First-principles data

When disodium metasilicate (Na$_{2}$SiO$_{3}$) (Cmc2$_{1}$, No. 36) ((010)-plane biaxial strain: +2%, cell clamped out of plane) is calculated with HSE06@PBE, the theoretical energy band gap is 5.48 eV.
We ran HSE06@PBE on trisilicon tetranitride (Si$_{3}$N$_{4}$) (Fd-3m, No. 227) (in the Ge$_{3}$N$_{4}$ lattice) and found that its theoretical E$_{g}$^dir is 4.020 eV. In experiments on unstrained Si3N4 (γ, spinel, Fd-3m), the band gap is 5.05 eV.
We ran SevenNet-l3i5 (machine-learned potential) on SrNi$_{2}$As$_{2}$ (P4/nmm, No. 129) and found that its formation energy is -0.67 eV atom⁻¹.
When ordered Hf$_{0.5}$Ti$_{0.5}$O$_{2}$ (Pmmm, No. 47) (ε_[010] = -0.75%, uniaxial) is calculated with rSCAN, the direction-averaged hole mass m$_{h}$ (harmonic mean) is 2.082 m_0, the E(ε) − E(0) is 0.981 meV atom⁻¹ and the uniaxial stress σ (positive in tension) is -3.327 GPa.
When cubic SrTiO3 (Pm-3m) (+1% biaxial strain in the (001) plane) is calculated with LDA (VWN), the theoretical E$_{g}$^dir is 2.090 eV. Experiment gives unstrained SrTiO3 (cubic perovskite, Pm-3m) a smallest direct gap of 3.77 eV (single crystal, 300 K, spectroscopic ellipsometry).
We ran PW91 on CsCl-type MgAu (external pressure of 10 GPa) and found that its average volume per atom is 16.4 Å^3/atom. In the lab, MgAu (Pm-3m) at ambient pressure shows a volume of 17.48 Å³/atom (diffraction).
We ran DFT-PBEsol on ZrMoN2 (P4/mmm) (on the lattice of ZrHfN2) and found that its elastic tensor component C$_{13}$ is 108.3 GPa, its elastic tensor component C$_{33}$ is 445.0 GPa, its elastic tensor component C$_{44}$ is 84.18 GPa, its ν (Hill average) is 0.300, its longitudinal wave speed c$_{L}$ in a polycrystal is 6.829 km/s and its speed of sound (shear waves, polycrystal) is 3.653 km/s.
We ran DFT (LDA) on ordered Ba$_{0.5}$Sr$_{0.5}$CaSn (Pmn2$_{1}$, No. 31) (remark: doubtful: the gap is so narrow that the bands may be inverted) and found that its direction-averaged hole mass m$_{h}$ (harmonic mean) is 0.360 m_0.
We ran DFT-PBEsol on MnWO4 (P2/c) ((100) in-plane biaxial strain of +4.5%) and found that its maximum first-shell W–neighbour separation r$_{max}$ is 2.155 Å and its out-of-plane strain normal to (100) is -4.313 %.
When MgAg$_{6}$Cl$_{8}$ (Fm-3m, No. 225) is calculated with DFT-PBEsol, the average volume per atom is 21.3 Å^3/atom.
We ran DFT-PBEsol on NbSi$_{2}$C$_{3}$ (I-4m2, No. 119) and found that its average volume per atom is 11.6 Å^3/atom.
When Ti$_{3}$S$_{4}$Se$_{2}$ (P-3m1, No. 164) is calculated with rVV10, the average volume per atom is 20.6 Å^3/atom.
When ordered WS$_{0.5}$Se$_{1.5}$ (P3m1, No. 156) (ε_[1-100] = -1%, uniaxial) is calculated with HSE06@PBE, the theoretical energy band gap is 1.23 eV.
We ran DFT-PBE on ZrW$_{2}$MoN$_{4}$ (P2/m, No. 10) (ε_[100] = -0.8%, uniaxial) (remark: doubtful: the k-mesh, or the interpolation on it, may be too coarse) and found that its density of states N(E) averaged over approximately E$_{F}$ ± 0.2 eV is 0.407 states/eV per atom.
When Hg3Li (P63/mmc) (on the lattice of Hg3Ga) is calculated with DFT (r2SCAN), the density of states N(E) averaged over approximately E$_{F}$ ± 0.2 eV is 0.287 states/eV per atom.
We ran DFT-PBEsol on NaZn2Ge2 (I4/mmm) (-2% uniaxial strain along [001]) and found that its ⟨ε$_{⊥}$⟩ is 0.571 %.
When MgFe$_{5}$O$_{8}$ (Imm2, No. 44) is calculated with PBE+U, the formation energy is -1.89 eV atom⁻¹.
When a freestanding sheet of CaZnCl$_{4}$ is calculated with DFT-PBEsol (remark: without LO-TO splitting), the maximum zone-center phonon frequency (no LO-TO splitting) is 302 cm-1.
We ran DFT-PBE on hafnium(IV) silicate (HfSiO$_{4}$) (F-43m, No. 216) and found that its lowest zone-center optical phonon frequency (negative if imaginary) is 51.90 cm-1, its average electronic part of the relative permittivity is 2.233, its zero-frequency electronic refractive index (directional average) is 1.494 and its signed birefringence (n$_{ε}$ − n$_{ω}$) is 0.000. Experimentally, HfSiO4 (phase not stated) has an electronic permittivity of 3.8.
We ran DFT-PBEsol on ScGaN2O8 (P-4) and found that its average volume per atom is 12.0 Å^3/atom.
We ran DFT-PBE on Ge3Sb4 (P63/m) and found that its average volume per atom is 34.6 Å^3/atom.
When InSbSe$_{4}$ (Cmmm, No. 65) is calculated with DFT (r2SCAN), the average volume per atom is 28.0 Å^3/atom.
When TiMoSe$_{4}$ (P-3m1, No. 164) (in the WMoSe$_{4}$ lattice) is calculated with vdW-DF-C09, the theoretical energy band gap is 0.00 eV.
When RuIrGeSi (Pmn2$_{1}$, No. 31) is calculated with vdW-DF-cx, the density of states N(E) averaged over approximately E$_{F}$ ± 0.2 eV is 0.314 states/eV per atom.